| compound | symmetry | system | experiment | theory | remark | result |
|---|---|---|---|---|---|---|
| LiInO2 | P41212 | - | - | SevenNet-0+D3(BJ) (machine-learned potential) | - | bulk modulus 67 GPa |
| YSc2N3 | Cmcm, No. 63 | - | - | HSE06 | doubtful: the step to a band edge, which was taken from another method's bands, may not hold here | calculated smallest direct gap 1.068 eV |
| MgSn5O6 | Cm, No. 8 | at a pressure of 3 GPa | - | PBE+D3(BJ) | doubtful | static dielectric constant 19 |
| Cd3Mg3S5Se | Cm | - | - | PBEsol | - | density 3.709 g/cm³; mean distance to the nearest neighbour 2.477 Å; lattice constant a 20.05 Å; lattice constant b 4.109 Å; lattice constant c 7.110 Å; β of the conventional cell 96.75 ° |
| SrMg2P2 | P-3m1, No. 164 | - | - | GW (G₀W₀@PBE) | - | calculated smallest direct gap 2.964 eV |
| Ti2Sn2SSe7 | - | sheet | - | PBEsol | - | mean distance to the nearest neighbour 2.532 Å; height between the outermost atoms 3.158 Å; lattice constant a 7.130 Å; lattice constant b 12.98 Å; mean distance from the Ti site to its 6 nearest neighbours 2.553 Å |
| ordered Ta0.5Nb0.5C | P-3m1, No. 164 | - | - | SevenNet-l3i5 (machine-learned potential) | - | lowest optical phonon at the zone centre (negative if imaginary) 100.5 cm⁻¹ |
| B2 NiMn | Pm-3m, No. 221 | - | - | r²SCAN | - | density of states within about 0.2 eV of the Fermi level 0.514 states/eV per atom; spin polarisation near the Fermi level -37.69 %; largest spin moment on one atom 3.848 μB |
| ordered Mg0.5Cd0.25Zn0.25O | P4/mmm, No. 123 | at a pressure of 12 GPa | - | PBEsol | - | change in volume -6.264 % |
| ε-Ag3Sn | - | +1.6% uniaxial deformation along [001] | - | LDA | - | density of states within about 0.2 eV of the Fermi level 0.276 states/eV per atom; energy relative to the unstrained cell 0.999 meV/atom; uniaxial stress, positive in tension 1.088 GPa |
| Al3PAs2 | I-4m2 | +2.25% uniaxial strain along [100] | - | PET-MAD-S 1.6+D3(BJ) (machine-learned potential) | - | energy relative to the unstrained cell 3.617 meV/atom; uniaxial stress, positive in tension 2.398 GPa |
| BC8 Si | - | - | Debye temperature = 517 K (polycrystal, calorimetric, low-temperature heat capacity); Si (diamond, Fd-3m): transverse speed of sound = 5845 m/s (298 K) | EDIP (force field) | - | transverse speed of sound in a polycrystal 2.371 km/s; elastic Debye temperature 302.9 K |
| LaBiFe2O6 | R3 | - | - | PBE | doubtful | hole mass (harmonic mean over directions) 2.964 m_e |
| B3PSb2 | P3m1, No. 156 | - | - | PBEsol | - | formation energy 0.2 eV/atom |
| LaYO3 | P3m1 | +3% uniaxial strain along [11-20] | - | GW (G₀W₀@PBE) | - | calculated smallest direct gap 5.881 eV |
| ScBSb2 | Cm | - | - | MACE-MPA-0 (machine-learned potential) | - | bulk modulus 42 GPa |